Q: What does BLYP give for 2H-GaSb (remark: without LO-TO splitting)?
A: The highest-frequency Γ mode without LO–TO splitting is 196 cm^-1.
When GaSb (F-43m) is measured, the highest zone-centre phonon is 226 cm⁻¹ (by Raman scattering, on a bulk sample).